With PET-MAD-S 1.6 (machine-learned potential), we obtain for Si₄C₃Ge [#38] a volume of 12.5 Å³/atom.
Calculations on Ca₂CuO₂Cl₂ [#139] (+2.4% shear strain between [110] and [001]) with GGA-PBEsol yield a mean distance to the nearest neighbour of 2.303 Å, a shortest distance from Ca to its first shell of neighbours of 2.458 Å and a longest distance from Ca to its first shell of neighbours of 2.481 Å.
Calculations on CdSnSb₂ [#156] with GGA-PBEsol yield a calculated band gap of 0.00 eV.
Calculations on NaNdO₂ [#141] with r²SCAN (remark: doubtful: it includes the strain energy of another functional's geometry) yield a formation energy of -2.92 eV/atom.
Calculations on Mg3SeTe2 [Imm2] with GGA-PBEsol yield a shear modulus (Hill average) of 12.70 GPa, a Young's modulus (Hill average) of 34.44 GPa, a Poisson's ratio (Hill average) of 0.356, a longitudinal speed of sound in a polycrystal of 3.938 km/s and a transverse speed of sound in a polycrystal of 1.863 km/s.
Calculations on CrWB₂ [#38] with GGA-PBE yield a volume of 9.5 Å³/atom.
Calculations on ordered InGa₀.₅Al₀.₅O₃ [#187] (-2.25% biaxial strain in the (0001) plane) with PBE+D3 yield a mean electron effective mass of 0.25 m_e.
With rVV10, we obtain for GeBi₃InTe₇ [#156] a volume of 34.1 Å³/atom.
Experiment gives ScN (Fm-3m) a highest zone-centre phonon of 340.7 cm⁻¹ (film, spectroscopic ellipsometry). Calculations on rock-salt ScN [Fm-3m] (+3% biaxial strain in the (001) plane) with LDA (remark: without LO-TO splitting) yield a highest zone-center phonon frequency of 370 cm-1.
Calculations on Sr2HfPbO6 [Fm-3m] (at 4.5 GPa) with GGA-PBEsol (remark: doubtful) yield a hole mass (harmonic mean over directions) of 1.186 m_e.
With PET-OMat-S (machine-learned potential), we obtain for CsLuSeTe [#25] a volume of 46.9 Å³/atom.
As measured, InAs (F-43m) has a volume of 27.79 Å³/atom (diffraction). With LAK, we obtain for wurtzite InAs [P63mc] a volume of 30.0 Å³/atom.
With SevenNet-l3i5 (machine-learned potential), we obtain for Ti₃V₃Al₂C₄ [#164] a shear modulus (Hill average) of 72.46 GPa, a Young's modulus (Hill average) of 187.2 GPa, an elastic constant C11 of 301.9 GPa, an elastic constant C12 of 125.8 GPa, an elastic constant C13 of 90.43 GPa and an elastic constant C33 of 184.1 GPa.
Calculations on an atomically thin sheet of WSeTe with r²SCAN yield a calculated smallest direct gap of 1.629 eV.
With r²SCAN, we obtain for bcc Sn [#229] a density of states within about 0.2 eV of the Fermi level of 0.555 states/eV per atom, a mean Fermi velocity of 15.51 10⁵ m/s, an elastic constant C11 of 42.40 GPa, an elastic constant C12 of 58.38 GPa and an elastic constant C44 of 17.27 GPa.
Calculations on Co₂TiAl₄ [#8] (-0.75% uniaxial strain along [001]) with GGA-PBEsol yield a density of states within about 0.2 eV of the Fermi level of 0.668 states/eV per atom, an energy relative to the unstrained cell of 0.301 meV/atom and a uniaxial stress, positive in tension of -0.896 GPa.
With GGA-PBE, we obtain for an atomically thin sheet of HfSTe (-1% biaxial strain in its plane) (remark: without LO-TO splitting) a highest zone-center phonon frequency of 290 cm-1.
Calculations on Lu2InGaO6 [P-6m2] with r²SCAN (remark: doubtful: it includes the strain energy of another functional's geometry) yield a formation energy of -2.99 eV/atom.
Calculations on K2Sn2CS [P3m1] with PET-MAD-S 1.6 (machine-learned potential) yield a volume of 25.4 Å³/atom.
Calculations on half-Heusler TiPtGe (+0.8% biaxial strain in the (001) plane) with GGA-PBEsol yield a density of 10.05 g/cm³, a mean distance to the nearest neighbour of 2.568 Å, a shortest distance from Pt to its first shell of neighbours of 2.568 Å, a longest distance from Pt to its first shell of neighbours of 2.568 Å and a strain normal to the (001) plane of -0.978 %.
With GGA-PBE, we obtain for HgCuAl2O4 [P-6m2] a density of 6.864 g/cm³, a mean distance to the nearest neighbour of 1.957 Å, a lattice constant a of 2.903 Å, a lattice constant c of 12.66 Å and a mean distance from the Hg site to its 2 nearest neighbours of 2.565 Å.
With GGA-PBEsol, we obtain for Sn₂CS [#194] a formation energy of 0.43 eV/atom.
Measurements on PtPb (P63/mmc) find a volume of 21.49 Å³/atom (diffraction). Calculations on hexagonal PtPb with r²SCAN yield a volume of 22.4 Å³/atom.
With B3LYP, we obtain for ordered Ge₀.₂₅Si₀.₇₅ [#156] (at 0.5 GPa) a calculated smallest direct gap of 2.005 eV.
Calculations on Ba2TiTaO6 [P4/mmm] (+0.8% uniaxial strain along [001]) with GGA-PBEsol yield a density of states within about 0.2 eV of the Fermi level of 0.218 states/eV per atom, an energy relative to the unstrained cell of 0.628 meV/atom and a uniaxial stress, positive in tension of 2.104 GPa.
With PET-OMat-S (machine-learned potential), we obtain for ordered NiGe₀.₅Si₀.₅ [#25] (-1% biaxial strain in the (001) plane) an energy relative to the unstrained cell of 1.906 meV/atom and a mean in-plane stress, positive in tension of -2.513 GPa.
With PET-OMat-S (machine-learned potential), we obtain for ordered Hf₀.₅Zr₀.₅Ni₃ [#187] (+1% uniaxial strain along [11-20]) a volume of 13.0 Å³/atom.
With LDA, we obtain for Al2TeSe [P4/mmm] (on the lattice of In2TeSe) (remark: doubtful) a density of states within about 0.2 eV of the Fermi level of 0.567 states/eV per atom and a mean Fermi velocity of 6.302 10⁵ m/s.
With optB88-vdW, we obtain for InB₂N₃ [#194] a calculated band gap of 0.00 eV.
Calculations on Li₅TaS₅ [#12] with GGA-PBE yield a formation energy of -1.17 eV/atom.
Calculations on Cu₂AgF₃ [#164] with GGA-PBEsol yield a largest spin moment on one atom of 0.153 μB.
Calculations on ScLuY2O6 [I-42m] with GGA-PBEsol yield a formation energy of -3.00 eV/atom.